Q: What does modified Tersoff (force field) give for hexagonal diamond elemental silicon (+1.5% shear, axes [11̄00] and [0001]) (remark: without LO-TO splitting)?
A: The highest zone-center phonon is 619 cm⁻¹.
Experiment gives unstrained Si (4-layer polytype, P63/mmc) a highest zone-centre phonon of 516 cm⁻¹ (powder, Raman at room temperature).

Task: estimate the PET-OMAD-S (machine-learned potential) result for ordered Ba₀.₅Ca₀.₅As [P6̄m2, no. 187] (remark: without LO-TO splitting).
Answer: highest zone-center phonon 217 cm⁻¹